At the r2SCAN level, cesium cadmium oxide (Cs₂Cd₆O₇) [P4₂/mnm] shows a net magnetic moment μ of 0.00 μ_B/atom.

According to r2SCAN, cobalt(III) oxyhydroxide [Pmn2₁] (no spin) has a cell volume per atom of 6.8 A^3/atom. In experiments on CoO(OH) (P63/mmc), the volume is 7.77 Å³/atom (diffraction).